Relaxed structures from a DFT study of Ba on Ta's site in SrBi2Ta2O9 (Cmc21)

They can include metastable forms and reference structures, such as a clean host or a free molecule. Learned potentials proposed many of the starting structures, and made any amorphous part.

A periodic cell (BaBi16O72Sr8Ta15, net moment 1 μB), relaxed in HSE06 with forces of up to 0.16 eV/Å left:
112
Lattice="0 0 -11.1166 0 11.1055 -5.5583 12.5713 -2.7764 0" pbc="T T T"
O 10.273 8.444 -15.561
O 1.688 8.463 -15.387
O 6.225 8.534 -15.142
O 12.525 3.968 -14.118
O 8.654 4.636 -14.103
O 3.927 7.342 -14.07
Ta 10.531 4.199 -13.976
Ta 2.087 6.969 -13.994
Sr 0.036 9.79 -13.895
Bi 5.114 4.126 -13.515
Bi 5.042 9.422 -13.458
Bi 7.674 6.753 -13.413
O 10.481 2.701 -12.77
O 2.002 5.546 -12.728
O 10.315 8.214 -12.732
O 1.662 2.758 -12.615
O 10.866 5.506 -12.588
O 1.642 8.275 -12.582
O 6.368 2.713 -12.446
O 6.375 5.443 -12.323
O 6.287 8.176 -12.327
O 3.972 3.897 -11.492
O 8.638 1.027 -11.398
O 12.542 1.632 -11.257
O 8.625 6.517 -11.294
O 3.928 9.223 -11.256
Ta 10.493 1.402 -11.187
Ta 2.133 4.128 -11.245
Sr 12.55 4.144 -11.19
Ta 10.495 6.951 -11.173
O 12.494 7.196 -11.242
Ta 2.104 9.684 -11.2
Sr 0.031 1.471 -11.094
Bi 5.252 1.582 -11.057
Bi 7.666 4.384 -10.671
Bi 5.057 7.146 -10.699
Bi 7.627 -1.136 -10.585
O 10.396 2.902 -9.997
O 2.141 5.655 -9.963
O 3.23 -0.257 -9.938
O 1.826 2.913 -9.874
O 10.422 8.433 -9.948
O 1.969 0.055 -9.818
O 10.778 0.104 -9.809
O 10.844 5.613 -9.807
O 1.567 8.35 -9.796
O 6.222 2.986 -9.66
O 6.286 0.247 -9.613
O 6.308 8.451 -9.593
O 6.367 5.674 -9.494
O 12.317 -1.673 -8.592
O 8.542 -0.953 -8.596
O 12.531 3.836 -8.55
O 3.893 7.358 -8.564
O 8.642 4.551 -8.537
Ta 2.053 6.915 -8.514
Sr 12.512 6.989 -8.456
Ta 10.47 -1.386 -8.38
Sr 0.015 4.078 -8.431
Ta 10.503 4.164 -8.405
Ba 3.143 1.7 -8.084
Bi 5.257 4.281 -8.063
Bi 5.064 9.46 -7.982
Bi 7.523 1.222 -7.919
Bi 7.728 6.819 -7.875
O 10.424 2.664 -7.193
O 10.421 8.216 -7.225
O 2.044 5.584 -7.104
O 1.533 8.314 -7.101
O 2.034 -0.14 -6.982
O 10.811 -0.068 -6.999
O 6.027 2.554 -6.999
O 10.899 5.473 -7.048
O 1.464 2.908 -6.91
O 6.304 -0.154 -6.797
O 6.42 5.455 -6.789
O 6.329 8.18 -6.815
O 3.876 9.001 -6.062
O 8.59 1.018 -5.751
O 3.862 3.764 -5.816
O 8.665 6.517 -5.825
Ta 2.088 9.57 -5.809
Sr 0.042 1.387 -5.67
Ta 2.066 4.177 -5.656
O 12.534 7.256 -5.732
Ta 10.464 1.41 -5.625
O 12.456 1.719 -5.586
Sr 12.544 4.152 -5.619
Ta 10.531 6.989 -5.628
Bi 7.575 -1.147 -5.194
Bi 5.111 7.134 -5.196
Bi 5.083 1.637 -5.045
Bi 7.72 4.422 -5.045
O 10.325 2.926 -4.408
O 2.05 5.688 -4.349
O 10.877 5.662 -4.263
O 2.09 -0.016 -4.232
O 10.829 0.077 -4.239
O 1.698 2.836 -4.221
O 6.351 0.146 -4.019
O 6.325 2.964 -4.05
O 6.417 5.729 -3.983
O 3.93 1.783 -2.968
O 12.557 -1.624 -2.946
Ta 10.499 -1.352 -2.853
O 8.634 -0.968 -2.933
Ta 2.093 1.418 -2.876
Sr 0.003 4.19 -2.854
Bi 7.691 1.137 -2.418
O 10.89 -0.067 -1.464
O 2.136 0.024 -1.433
O 6.268 0.007 -1.237

A periodic cell (BaBi16O72Sr8Ta15, charge -1), relaxed in HSE06 with forces of up to 0.19 eV/Å left:
112
Lattice="0 0 -11.1166 0 11.1055 -5.5583 12.5713 -2.7764 0" pbc="T T T"
O 10.294 8.454 -15.56
O 1.653 8.385 -15.415
O 6.224 8.536 -15.146
O 12.519 3.951 -14.102
O 8.656 4.636 -14.105
O 3.925 7.348 -14.091
Ta 10.536 4.202 -13.971
Ta 2.082 6.974 -14.011
Sr 0.097 9.819 -13.917
Bi 5.118 4.121 -13.515
Bi 5.039 9.43 -13.477
Bi 7.67 6.753 -13.402
O 10.453 2.694 -12.781
O 1.999 5.545 -12.737
O 10.307 8.215 -12.734
O 1.679 2.759 -12.611
O 10.867 5.502 -12.582
O 1.658 8.276 -12.588
O 6.364 2.71 -12.443
O 6.374 5.44 -12.318
O 6.284 8.174 -12.332
O 3.97 3.92 -11.467
O 8.642 1.014 -11.398
O 12.529 1.657 -11.285
O 8.629 6.51 -11.288
Ta 10.504 1.402 -11.188
Ta 2.136 4.178 -11.235
Sr 12.562 4.158 -11.182
Ta 10.502 6.954 -11.171
O 12.491 7.194 -11.245
O 3.931 9.229 -11.238
Ta 2.109 9.688 -11.187
Sr 0.084 1.465 -11.066
Bi 5.237 1.552 -11.058
Bi 7.649 4.37 -10.658
Bi 5.054 7.149 -10.697
Bi 7.632 -1.136 -10.592
O 3.219 -0.354 -9.979
O 10.397 2.91 -10.005
O 2.126 5.685 -9.963
O 10.419 8.444 -9.957
O 1.832 -0.007 -9.858
O 1.775 2.958 -9.879
O 10.792 0.114 -9.804
O 10.851 5.621 -9.797
O 1.56 8.358 -9.794
O 6.291 0.239 -9.612
O 6.217 2.97 -9.643
O 6.31 8.445 -9.59
O 6.35 5.663 -9.489
O 12.323 -1.643 -8.551
O 8.544 -0.943 -8.604
O 3.902 7.364 -8.57
O 12.528 3.841 -8.532
O 8.638 4.547 -8.543
Ta 2.05 6.961 -8.465
Ta 10.473 -1.384 -8.375
Sr 0.027 4.087 -8.409
Ta 10.503 4.166 -8.406
Sr 12.544 6.99 -8.42
Ba 3.079 1.61 -8.227
Bi 5.239 4.253 -8.048
Bi 5.028 9.446 -7.963
Bi 7.532 1.22 -7.913
Bi 7.715 6.81 -7.875
O 10.415 2.658 -7.203
O 10.412 8.214 -7.232
O 2.063 5.573 -7.11
O 1.572 8.315 -7.092
O 2.016 -0.134 -6.959
O 10.8 -0.068 -6.992
O 6.041 2.553 -6.981
O 10.881 5.467 -7.041
O 1.511 2.896 -6.92
O 6.311 -0.15 -6.8
O 6.412 5.446 -6.794
O 6.326 8.176 -6.82
O 3.904 8.983 -6.061
O 3.898 3.794 -5.778
O 8.662 6.528 -5.819
O 12.523 7.241 -5.761
O 8.594 1.024 -5.749
Sr 0.064 1.389 -5.68
Ta 2.09 4.165 -5.662
Ta 2.117 9.654 -5.718
Ta 10.469 1.416 -5.623
O 12.464 1.718 -5.616
Sr 12.564 4.168 -5.629
Ta 10.537 6.991 -5.627
Bi 7.567 -1.146 -5.179
Bi 5.085 7.152 -5.199
Bi 5.074 1.642 -5.061
Bi 7.714 4.431 -5.037
O 10.335 2.935 -4.417
O 2.047 5.66 -4.339
O 10.881 5.669 -4.258
O 2.09 -0.004 -4.244
O 10.837 0.09 -4.235
O 1.696 2.832 -4.233
O 6.351 0.159 -4.023
O 6.32 2.963 -4.049
O 6.411 5.725 -3.966
O 12.554 -1.619 -2.952
O 3.935 1.787 -2.967
Ta 10.51 -1.351 -2.851
O 8.64 -0.959 -2.941
Ta 2.099 1.425 -2.868
Sr 0.016 4.188 -2.855
Bi 7.688 1.142 -2.416
O 10.897 -0.073 -1.459
O 2.131 -0.007 -1.497
O 6.264 0.006 -1.233

A periodic cell (BaBi16O72Sr8Ta15, charge -3), relaxed in HSE06:
112
Lattice="0 0 -11.1166 0 11.1055 -5.5583 12.5713 -2.7764 0" pbc="T T T"
O 10.404 8.434 -15.585
O 1.658 8.423 -15.393
O 6.268 8.434 -15.131
O 12.504 3.913 -14.13
O 3.885 7.363 -14.091
Ta 10.446 4.194 -13.989
O 8.631 4.658 -13.998
Ta 2.042 6.94 -14.026
Sr 0.029 9.75 -13.957
Bi 5.087 4.036 -13.45
Bi 7.544 6.753 -13.515
Bi 4.936 9.404 -13.383
O 2.082 5.361 -12.916
O 2.106 10.54 -12.869
O 10.385 2.696 -12.785
O 10.375 8.235 -12.74
O 1.724 2.631 -12.609
O 10.882 5.509 -12.601
O 1.611 8.067 -12.531
O 6.331 2.648 -12.362
O 6.341 5.407 -12.343
O 6.217 8.112 -12.332
O 8.676 0.93 -11.449
O 12.496 1.714 -11.433
O 3.939 3.833 -11.322
Ta 2.101 4.187 -11.27
O 8.625 6.625 -11.332
O 12.534 7.193 -11.289
O 3.916 9.188 -11.299
Ta 10.51 1.384 -11.225
Sr 12.505 4.164 -11.166
Ta 10.474 6.946 -11.215
Ta 2.067 9.675 -11.247
Sr 0.068 1.387 -11.071
Bi 5.269 1.561 -10.792
Bi 7.685 -1.315 -10.655
Bi 7.71 4.438 -10.712
Bi 5.032 7.098 -10.64
O 2.107 0.104 -10.305
O 2.083 5.739 -10.098
O 10.373 2.862 -9.995
O 10.456 8.431 -9.974
O 1.532 3.058 -9.926
O 10.849 0.1 -9.831
O 10.824 5.609 -9.837
O 1.584 8.38 -9.796
O 6.424 0.076 -9.738
O 6.496 2.983 -9.686
O 6.396 5.707 -9.559
O 6.248 8.463 -9.544
O 8.598 -1.111 -8.687
O 12.476 3.854 -8.568
O 8.633 4.602 -8.556
O 12.373 -1.698 -8.548
Ta 2.052 6.944 -8.487
O 3.888 7.288 -8.549
Ta 10.5 -1.377 -8.401
Sr 12.524 1.365 -8.378
Ba 2.667 1.507 -8.359
Ta 10.464 4.154 -8.415
Sr 12.53 6.937 -8.421
O 5.096 1.639 -8.194
Bi 7.215 1.211 -7.974
Bi 5.23 3.946 -7.908
Bi 7.577 6.829 -7.932
Bi 5.029 9.578 -7.935
O 2.009 5.452 -7.252
O 10.35 2.667 -7.187
O 10.477 8.21 -7.249
O 10.852 5.456 -7.053
O 1.584 8.2 -7.097
O 10.779 -0.047 -7.021
O 1.341 2.875 -6.869
O 6.349 5.524 -6.757
O 6.24 8.216 -6.814
O 6.285 -0.263 -6.705
O 6.518 2.924 -6.557
O 3.858 3.733 -5.918
O 8.638 6.642 -5.822
O 12.538 7.179 -5.81
O 3.915 9.246 -5.849
Ta 2.033 4.15 -5.692
Ta 10.488 6.965 -5.659
Ta 2.071 9.681 -5.729
Sr 12.527 -1.389 -5.625
O 8.599 0.922 -5.574
Ta 10.407 1.412 -5.619
O 12.427 1.756 -5.594
Sr 12.545 4.181 -5.618
Bi 7.572 -1.163 -5.174
Bi 7.552 4.383 -5.161
Bi 5.03 7.169 -5.192
Bi 5.08 1.614 -5.039
O 2.13 0.15 -4.572
O 2.057 5.723 -4.485
O 10.274 2.924 -4.407
O 10.847 5.641 -4.282
O 10.871 0.064 -4.248
O 1.702 2.896 -4.223
O 6.308 0.107 -3.993
O 6.261 5.676 -3.975
O 6.305 2.949 -3.935
O 3.94 1.716 -3.081
O 0.025 1.114 -3.032
Ta 10.499 -1.366 -2.87
O 8.657 -1 -2.929
Ta 2.071 1.375 -2.917
Sr 0 4.179 -2.88
Bi 7.631 1.159 -2.371
O 2.124 -0.223 -1.844
O 10.941 -0.101 -1.488
O 6.259 -0.057 -1.27

A periodic cell (BaBi16O72Sr8Ta15, charge -2, net moment 1 μB), relaxed in HSE06:
112
Lattice="0 0 -11.1166 0 11.1055 -5.5583 12.5713 -2.7764 0" pbc="T T T"
O 10.371 8.43 -15.575
O 1.664 8.416 -15.4
O 6.292 8.422 -15.107
O 12.505 3.914 -14.133
O 3.894 7.361 -14.083
Ta 10.451 4.187 -13.988
O 8.625 4.639 -14
Ta 2.045 6.939 -14.027
Sr 0.044 9.739 -13.967
Bi 7.549 6.729 -13.524
Bi 5.072 4.037 -13.427
Bi 4.964 9.391 -13.422
O 2.072 5.371 -12.908
O 10.385 2.689 -12.787
O 2.096 10.581 -12.847
O 10.298 8.219 -12.733
O 1.71 2.635 -12.618
O 10.881 5.504 -12.611
O 1.612 8.086 -12.541
O 6.322 2.631 -12.381
O 6.334 5.417 -12.33
O 6.243 8.144 -12.325
O 8.673 0.917 -11.455
O 12.493 1.702 -11.426
O 3.933 3.823 -11.362
Ta 2.1 4.181 -11.273
O 8.627 6.48 -11.268
O 12.508 7.192 -11.299
O 3.921 9.191 -11.29
Ta 10.512 1.379 -11.221
Sr 12.513 4.154 -11.178
Ta 10.496 6.934 -11.21
Ta 2.08 9.671 -11.249
Sr 0.059 1.387 -11.073
Bi 5.252 1.441 -10.927
Bi 7.68 4.504 -10.672
Bi 7.715 -1.306 -10.642
Bi 5.011 7.125 -10.641
O 2.078 0.09 -10.278
O 2.094 5.731 -10.095
O 10.368 2.86 -10
O 10.433 8.416 -9.98
O 1.539 3.043 -9.927
O 10.845 0.088 -9.834
O 10.852 5.6 -9.835
O 1.572 8.376 -9.806
O 6.414 0.056 -9.74
O 6.406 2.845 -9.656
O 6.351 5.689 -9.508
O 6.251 8.466 -9.547
O 8.59 -1.048 -8.67
O 12.483 3.846 -8.566
O 8.636 4.614 -8.567
O 3.888 7.308 -8.555
O 12.359 -1.713 -8.526
Ta 2.043 6.947 -8.491
Ta 10.494 -1.393 -8.391
Sr 12.528 1.356 -8.383
Ba 2.695 1.514 -8.379
O 5.164 1.748 -8.357
Ta 10.473 4.156 -8.42
Sr 12.532 6.944 -8.419
Bi 7.308 1.223 -7.998
Bi 7.602 6.87 -7.9
Bi 5.027 9.559 -7.945
Bi 5.19 4.092 -7.82
O 2.019 5.46 -7.254
O 10.355 2.662 -7.197
O 10.466 8.216 -7.25
O 10.851 5.454 -7.056
O 1.588 8.209 -7.1
O 10.788 -0.057 -7.022
O 1.374 2.868 -6.884
O 6.251 8.236 -6.802
O 6.259 -0.187 -6.741
O 6.338 5.571 -6.714
O 6.508 2.945 -6.599
O 3.876 3.793 -5.926
O 8.634 6.643 -5.847
O 12.522 7.179 -5.805
O 3.924 9.276 -5.843
Ta 2.025 4.157 -5.695
Ta 10.492 6.964 -5.658
Ta 2.076 9.681 -5.727
Sr 12.543 -1.391 -5.638
O 8.593 0.938 -5.63
Ta 10.413 1.409 -5.628
O 12.443 1.75 -5.612
Sr 12.545 4.183 -5.621
Bi 7.552 -1.145 -5.197
Bi 5.043 7.165 -5.175
Bi 7.567 4.357 -5.142
Bi 5.082 1.611 -5.019
O 2.115 0.13 -4.552
O 2.056 5.723 -4.481
O 10.278 2.912 -4.412
O 10.863 0.062 -4.264
O 10.832 5.636 -4.287
O 1.719 2.895 -4.234
O 6.302 0.119 -4.003
O 6.281 5.683 -3.967
O 6.314 2.946 -3.947
O 3.94 1.705 -3.073
O 8.648 -0.993 -2.958
O 0.015 1.12 -3.049
Ta 10.493 -1.367 -2.878
Ta 2.063 1.374 -2.917
Sr 12.568 1.398 -2.882
Bi 7.669 1.166 -2.378
O 2.113 -0.209 -1.826
O 10.93 -0.101 -1.5
O 6.271 -0.047 -1.284

A periodic cell (BaBi16O72Sr8Ta15, charge +1), relaxed in DD-RSH-CAM with forces of up to 0.26 eV/Å left:
112
Lattice="0 0 -11.1166 0 11.1055 -5.5583 12.5713 -2.7764 0" pbc="T T T"
O 10.319 8.389 -15.479
O 1.658 8.361 -15.42
O 6.186 8.636 -15.152
O 8.716 4.643 -14.097
O 3.912 7.422 -14.111
Ta 10.577 4.204 -13.96
O 0.004 6.721 -14.024
Ta 2.082 6.948 -13.979
Sr 0.14 9.806 -13.921
Bi 5.224 4.108 -13.52
Bi 7.676 6.742 -13.417
Bi 4.986 9.371 -13.422
O 10.519 2.758 -12.695
O 2.19 5.523 -12.712
O 1.781 2.762 -12.615
O 10.897 5.556 -12.614
O 1.669 8.26 -12.57
O 10.216 8.286 -12.636
O 6.271 2.582 -12.463
O 6.471 5.383 -12.324
O 6.254 8.116 -12.349
O 8.705 0.988 -11.427
Bi 5.043 1.254 -11.368
O 0.049 4.451 -11.33
O 12.482 7.203 -11.268
Ta 10.515 1.384 -11.194
O 4.048 3.89 -11.223
Ta 1.996 4.184 -11.189
Sr 12.545 4.18 -11.187
O 8.669 6.354 -11.224
Ta 10.565 6.956 -11.167
O 3.937 9.2 -11.217
Ta 2.125 9.673 -11.184
Sr 0.078 1.422 -11.056
Bi 5.041 7.131 -10.66
Bi 7.629 -1.065 -10.595
Bi 7.709 4.551 -10.615
O 4.731 3.211 -10.169
O 3.184 -0.405 -9.95
O 1.823 -0.032 -9.859
O 10.871 0.075 -9.852
O 10.479 2.84 -9.941
O 1.727 2.934 -9.886
O 2.103 5.662 -9.93
O 10.469 8.374 -9.871
O 6.327 0.472 -9.789
O 10.911 5.588 -9.824
O 1.541 8.347 -9.799
O 6.279 8.475 -9.625
O 6.367 5.673 -9.454
O 8.564 -0.828 -8.65
O 8.704 4.593 -8.56
O 3.886 7.381 -8.599
O 12.297 -1.665 -8.47
O 12.556 3.847 -8.504
Ta 2.007 6.969 -8.458
Ta 10.469 -1.395 -8.363
Sr 0.021 4.077 -8.364
Ta 10.544 4.173 -8.395
Sr 12.554 6.995 -8.418
Ba 3.164 1.602 -8.271
Bi 4.994 9.342 -8.005
Bi 7.512 1.212 -7.892
Bi 4.993 4.432 -7.781
Bi 7.715 6.776 -7.799
O 5.836 2.569 -7.453
O 10.471 2.725 -7.127
O 10.914 5.508 -7.063
O 2.069 5.607 -7.086
O 1.58 8.325 -7.096
O 10.474 8.288 -7.146
O 10.807 -0.025 -7.025
O 2.049 -0.161 -6.946
O 1.588 2.912 -6.935
O 6.355 -0.165 -6.831
O 6.265 8.111 -6.848
O 6.462 5.421 -6.7
O 3.902 8.973 -6.046
O 8.626 1.049 -5.758
O 3.932 3.925 -5.823
O 8.7 6.496 -5.785
Sr 0.121 1.398 -5.737
Ta 2.074 4.175 -5.656
O 12.54 7.222 -5.739
Ta 2.096 9.628 -5.696
Ta 10.488 1.399 -5.622
O 12.515 1.686 -5.629
Sr 0.004 6.923 -5.625
Ta 10.576 6.979 -5.61
Bi 7.555 -1.121 -5.194
Bi 5.045 7.25 -5.154
Bi 7.752 4.487 -5.001
Bi 5.014 1.597 -4.921
O 10.887 0.042 -4.276
O 10.432 2.864 -4.335
O 2.024 5.646 -4.306
O 10.931 5.617 -4.281
O 2.058 -0.033 -4.237
O 1.766 2.82 -4.246
O 6.379 0.203 -4.05
O 6.255 3.023 -4.076
O 6.453 5.732 -3.879
O 8.695 -0.922 -2.96
O 3.956 1.666 -3.042
Ta 10.531 -1.343 -2.851
O 0.037 1.184 -2.935
Ta 2.054 1.389 -2.863
Sr 0.035 4.182 -2.899
Bi 7.739 1.112 -2.416
O 2.134 -0.003 -1.479
O 10.961 -0.021 -1.501
O 6.383 -0.119 -1.338

A periodic cell (BaBi16O72Sr8Ta15, net moment 1 μB), relaxed in DD-RSH-CAM with forces of up to 0.33 eV/Å left:
112
Lattice="0 0 -11.1166 0 11.1055 -5.5583 12.5713 -2.7764 0" pbc="T T T"
O 10.312 8.398 -15.524
O 1.67 8.45 -15.415
O 6.186 8.586 -15.138
O 12.524 3.982 -14.126
O 8.674 4.648 -14.108
O 3.894 7.362 -14.107
Ta 10.538 4.204 -13.98
Ta 2.061 6.976 -14.007
Sr 0.035 9.793 -13.906
Bi 5.111 4.122 -13.449
Bi 7.667 6.748 -13.371
Bi 5.03 9.41 -13.401
O 10.509 2.746 -12.733
O 1.983 5.568 -12.73
O 10.368 8.261 -12.691
O 1.662 2.764 -12.639
O 10.875 5.534 -12.616
O 1.63 8.283 -12.6
O 6.334 2.682 -12.445
O 6.405 5.414 -12.324
O 6.246 8.131 -12.328
O 3.947 3.912 -11.507
O 8.671 1.014 -11.421
O 12.547 1.631 -11.278
Ta 2.11 4.137 -11.266
O 8.647 6.527 -11.309
O 3.898 9.21 -11.266
Ta 10.514 1.4 -11.196
Sr 12.546 4.143 -11.208
Ta 10.51 6.949 -11.175
O 12.497 7.178 -11.238
Ta 2.08 9.677 -11.2
Sr 0.034 1.463 -11.113
Bi 5.283 1.579 -11.014
Bi 7.678 4.408 -10.626
Bi 5.043 7.162 -10.643
Bi 7.637 -1.143 -10.549
O 3.187 -0.27 -9.96
O 10.427 2.856 -9.959
O 2.114 5.642 -9.955
O 1.803 2.92 -9.912
O 10.449 8.395 -9.911
O 1.95 0.03 -9.832
O 10.805 0.08 -9.846
O 10.851 5.587 -9.838
O 1.556 8.333 -9.809
O 6.233 3.017 -9.674
O 6.36 0.281 -9.62
O 6.267 8.488 -9.589
O 6.38 5.686 -9.486
O 12.331 -1.665 -8.603
O 8.579 -0.959 -8.615
O 12.528 3.846 -8.556
O 8.667 4.559 -8.556
O 3.863 7.369 -8.58
Sr 0.016 4.087 -8.453
Ta 2.033 6.909 -8.523
Sr 12.506 6.989 -8.473
Ta 10.501 -1.382 -8.386
Ta 10.52 4.166 -8.408
Ba 3.076 1.696 -8.096
Bi 5.281 4.245 -8.039
Bi 7.541 1.2 -7.865
Bi 5.059 9.447 -7.928
Bi 7.717 6.803 -7.833
O 10.45 2.706 -7.152
O 10.454 8.261 -7.189
O 10.908 5.496 -7.079
O 2.01 5.597 -7.099
O 1.523 8.317 -7.12
O 2.009 -0.146 -6.965
O 10.835 -0.035 -7.036
O 6.017 2.517 -7.016
O 1.435 2.928 -6.915
O 6.353 -0.205 -6.806
O 6.453 5.414 -6.798
O 6.297 8.145 -6.809
O 3.849 8.998 -6.067
O 3.83 3.753 -5.859
O 8.62 0.996 -5.757
O 8.685 6.526 -5.842
Ta 2.06 9.565 -5.826
Sr 0.044 1.38 -5.683
Ta 2.05 4.179 -5.664
O 12.535 7.241 -5.741
Ta 10.483 1.407 -5.624
O 12.458 1.72 -5.573
Sr 12.536 4.149 -5.633
Ta 10.544 6.985 -5.633
Bi 7.573 -1.13 -5.146
Bi 5.096 7.161 -5.134
Bi 5.069 1.656 -5.004
Bi 7.707 4.442 -5.002
O 10.347 2.883 -4.366
O 10.849 0.048 -4.272
O 10.88 5.634 -4.295
O 2.027 5.672 -4.339
O 2.059 -0.03 -4.231
O 1.688 2.826 -4.239
O 6.284 3.013 -4.06
O 6.374 0.185 -4.023
O 6.445 5.781 -3.985
O 12.558 -1.619 -2.952
O 3.905 1.768 -3.005
Ta 10.519 -1.348 -2.857
O 8.659 -0.946 -2.944
Ta 2.072 1.415 -2.891
Sr 0.004 4.199 -2.874
Bi 7.699 1.115 -2.378
O 10.911 -0.041 -1.499
O 2.106 0.02 -1.447
O 6.282 0.004 -1.221

A periodic cell (BaBi16O72Sr8Ta15, charge -1), relaxed in DD-RSH-CAM with forces of up to 0.29 eV/Å left:
112
Lattice="0 0 -11.1166 0 11.1055 -5.5583 12.5713 -2.7764 0" pbc="T T T"
O 10.344 8.401 -15.513
O 1.629 8.382 -15.432
O 6.18 8.59 -15.148
O 12.516 3.963 -14.109
O 8.676 4.652 -14.106
O 3.885 7.381 -14.123
Ta 10.542 4.21 -13.974
Ta 2.049 6.981 -14.022
Sr 0.091 9.828 -13.928
Bi 5.108 4.114 -13.438
Bi 7.664 6.746 -13.368
Bi 5.022 9.413 -13.43
O 10.48 2.753 -12.73
O 1.981 5.564 -12.74
O 10.365 8.275 -12.685
O 1.676 2.766 -12.632
O 10.882 5.541 -12.618
O 1.635 8.281 -12.603
O 6.327 2.684 -12.43
O 6.402 5.414 -12.319
O 6.232 8.123 -12.343
O 3.942 3.941 -11.483
O 8.681 0.993 -11.416
O 12.537 1.663 -11.304
Ta 2.109 4.188 -11.251
O 8.655 6.524 -11.312
O 3.897 9.207 -11.256
Ta 10.527 1.398 -11.198
Sr 12.555 4.16 -11.199
Ta 10.515 6.954 -11.175
O 12.496 7.183 -11.234
Ta 2.082 9.687 -11.189
Sr 0.085 1.457 -11.088
Bi 5.27 1.531 -11.021
Bi 5.035 7.164 -10.659
Bi 7.641 -1.136 -10.554
Bi 7.657 4.386 -10.623
O 3.178 -0.372 -9.998
O 10.43 2.854 -9.955
O 2.102 5.676 -9.957
O 1.811 -0.02 -9.882
O 1.75 2.965 -9.911
O 10.443 8.397 -9.907
O 10.828 0.084 -9.846
O 10.859 5.59 -9.836
O 1.549 8.345 -9.806
O 6.229 2.999 -9.652
O 6.359 0.273 -9.616
O 6.261 8.48 -9.601
O 6.364 5.673 -9.489
O 12.347 -1.626 -8.555
O 8.589 -0.952 -8.629
O 8.663 4.554 -8.565
O 3.871 7.391 -8.582
O 12.526 3.851 -8.531
Ta 2.025 6.957 -8.473
Ta 10.511 -1.377 -8.381
Sr 0.032 4.097 -8.427
Ta 10.516 4.169 -8.41
Sr 12.541 6.991 -8.438
Ba 3.018 1.602 -8.248
Bi 5.266 4.216 -8.035
Bi 7.551 1.196 -7.851
Bi 5.007 9.401 -7.923
Bi 7.71 6.787 -7.832
O 10.448 8.269 -7.186
O 10.437 2.714 -7.15
O 10.891 5.5 -7.081
O 2.039 5.583 -7.105
O 1.562 8.314 -7.109
O 1.994 -0.144 -6.961
O 10.825 -0.024 -7.037
O 6.028 2.508 -6.997
O 1.49 2.914 -6.926
O 6.363 -0.213 -6.811
O 6.452 5.393 -6.809
O 6.286 8.127 -6.82
O 3.876 8.967 -6.062
O 8.625 1.001 -5.759
O 3.873 3.778 -5.789
O 8.683 6.54 -5.838
O 12.525 7.221 -5.774
Sr 0.065 1.385 -5.692
Ta 2.078 4.166 -5.667
Ta 2.088 9.647 -5.732
Ta 10.491 1.414 -5.621
O 12.462 1.719 -5.606
Sr 12.555 4.166 -5.646
Ta 10.55 6.986 -5.633
Bi 7.569 -1.123 -5.14
Bi 5.062 7.175 -5.141
Bi 5.062 1.67 -5.012
Bi 7.696 4.45 -4.989
O 10.352 2.88 -4.361
O 10.857 0.051 -4.275
O 10.883 5.632 -4.299
O 2.025 5.652 -4.336
O 2.065 -0.009 -4.249
O 1.682 2.826 -4.244
O 6.285 3.012 -4.052
O 6.378 0.197 -4.03
O 6.44 5.779 -3.969
O 12.556 -1.615 -2.955
O 3.909 1.779 -3.001
Ta 10.528 -1.346 -2.855
O 8.666 -0.929 -2.939
Ta 2.077 1.424 -2.88
Sr 0.016 4.2 -2.877
Bi 7.693 1.109 -2.376
O 2.106 -0.006 -1.506
O 10.923 -0.035 -1.502
O 6.281 -0.002 -1.215
